Computed values

| Compound | Symmetry | System | experiment | Theory | Remark | Result |
|---|---|---|---|---|---|---|
| SnPb4Se2Te3 | R3m | -1.5% equibiaxial strain in (0001) | - | DFT-HSE06 | - | theoretical smallest direct gap 0.694 eV; energy relative to the unstrained cell 3.336 meV/atom; mean in-plane stress, positive in tension -1.117 GPa |
| Sn3InLa6 | Pmm2 | - | - | HISS | doubtful: it relaxed to a cell whose proportions differ from the given one's by over 8% | volume 33.6 Å³ per atom |
| rutile-type TaO2 | - | - | TaO2 (I41/a): volume = 11.31 Å³/atom (diffraction) | PET-OMat-S (machine-learned potential) | - | volume 11.9 Å³ per atom |
| GeO2 | P-3m1 | - | GeO2 (P42/mnm): volume = 9.20 Å³/atom (diffraction) | rVV10 | - | volume 11.3 Å³ per atom |
| YLiTe2 | R-3m | - | - | LMBJ | - | electron effective mass 0.41 electron masses |
| ordered Cd0.4Hg0.4Zn0.2S0.2Te0.8 | Cm | - | - | DFT-r2SCAN | - | mean distance from Cd to its 4 nearest neighbours 2.791 Å; mean distance from Hg to its 4 nearest neighbours 2.786 Å |
| AlSr2AsO6 | Fm-3m | +2% [111] uniaxial strain, lateral dimensions fixed | - | DFT-r2SCAN | - | mean distance to the nearest neighbour 2.027 Å; shortest distance from Sr to its first shell of neighbours 2.667 Å; longest distance from Sr to its first shell of neighbours 2.710 Å |
| LiNaKP | R3m | - | - | DFT-r2SCAN | - | formation energy -0.50 eV per atom |
| Hg2SeTe | Pmmn | on the lattice of Sn2SeTe | - | DFT-r2SCAN | doubtful | density of states within about 0.2 eV of the Fermi level 0.609 states/eV per atom |
| ordered Ba0.5Ca0.5AgAs | P-3m1 | +1% equibiaxial strain in (11-20) | - | DFT-r2SCAN | - | energy relative to the unstrained cell 1.608 meV/atom; mean in-plane stress, positive in tension 1.010 GPa |
| VTa5 | P4/mmm | - | - | DFT-r2SCAN | - | volume 17.3 Å³ per atom |
| BiCd2YO6 | R3 | - | - | HISS | without LO-TO splitting | highest zone-center phonon 690 cm⁻¹ |
| RbCl2 | C2/m | - | - | DFT-HSE06 | - | formation energy -1.40 eV per atom |
| MoP | I4_1md | - | MoP (P-6m2): band gap = 0 eV (a metal, no gap) | BEEF-vdW | - | theoretical band gap 0.00 eV |
| ordered Cd0.25Zn0.5Hg0.25Se0.25Te0.75 | Cm | - | - | DFT-r2SCAN | - | volume 30.2 Å³ per atom |
| Rb2LiBi | Cmcm | +2% biaxial strain in the (001) plane, other dimensions held | - | DSH | - | theoretical smallest direct gap 1.310 eV |
| ordered Mg0.5Hg0.5S | P-4m2 | - | - | DFT-r2SCAN | - | lowest optical phonon at the zone centre (negative if imaginary) 51.75 cm⁻¹ |
| ordered Hf0.5Zr0.5TiAs | I4mm | - | - | MACE-MPA-0 (machine-learned potential) | - | volume 17.3 Å³ per atom |
| In5P4Sb | Cm | +3% uniaxial strain along [100], other dimensions held | - | DFT-PBEsol | - | energy relative to the unstrained cell 8.008 meV/atom; uniaxial stress, positive in tension 3.126 GPa |
| PtSr2H4 | I4/mmm | +1% equibiaxial strain in (001) | - | DFT-HSE06 | - | theoretical band gap 1.40 eV |
| ScPO3 | R3m | - | - | r2SCAN+D3(BJ)-ATM | - | volume 14.0 Å³ per atom |
| BiBr3 | C2/m | - | volume = 36.37 Å³/atom (diffraction) | r2SCAN+rVV10 | - | volume 35.3 Å³ per atom |
| Sc2PBi | P63/mmc | +1.5% biaxial strain in the (11-20) plane, other dimensions held | - | DFT-HSE06 | - | density of states within about 0.2 eV of the Fermi level 0.272 states/eV per atom; energy relative to the unstrained cell 5.941 meV/atom; mean in-plane stress, positive in tension 2.738 GPa |
| HfCo2Ga | Fm-3m | -3% uniaxial strain along [111], other dimensions held | - | LDA (VWN) | - | density of states within about 0.2 eV of the Fermi level 0.688 states/eV per atom; mean Fermi velocity 2.811 10⁵ m/s; spin polarisation near the Fermi level 20.35 %; largest spin moment on one atom 0.404 μB |
| In2Mg | P-62m | - | - | DFT-PBEsol | - | volume 24.0 Å³ per atom |
| Nb3VS10 | Pm | - | - | r2SCAN+D3(BJ) | - | formation energy -0.87 eV per atom |
| CuIrW2 | I4/mmm | - | - | DFT-HSE06 | - | lowest optical phonon at the zone centre (negative if imaginary) 80.84 cm⁻¹ |
| PdRhWV | Pmmm | - | - | DFT (LDA) | - | volume 13.7 Å³ per atom |
| GaCuAgIr | F-43m | - | - | DFT-PBEsol | - | density of states within about 0.2 eV of the Fermi level 0.368 states/eV per atom; mean Fermi velocity 7.377 10⁵ m/s; Drude plasma energy (mean over directions) 6.702 eV; resistivity times mean free path, ρλ (mean over directions) 9.129 10⁻¹⁶ Ω m² |
| ordered KLiSe0.5Te0.5 | P4mm | [110] axis strained uniaxially by -2.4% | - | DFT (LDA) | - | lowest optical phonon at the zone centre (negative if imaginary) 80.77 cm⁻¹; mean electronic relative permittivity 4.485; long-wavelength refractive index (mean over directions) 2.118 |
| ordered Mg0.2Hg0.8Se0.4Te0.6 | R3m | - | - | GAM | - | lowest optical phonon at the zone centre (negative if imaginary) 15.88 cm⁻¹ |
| V2ZnO6 | Amm2 | +1% equibiaxial strain in (001) | unstrained V2ZnO6 (C2): volume = 11.07 Å³/atom (diffraction) | DFT-r2SCAN | - | volume 15.0 Å³ per atom |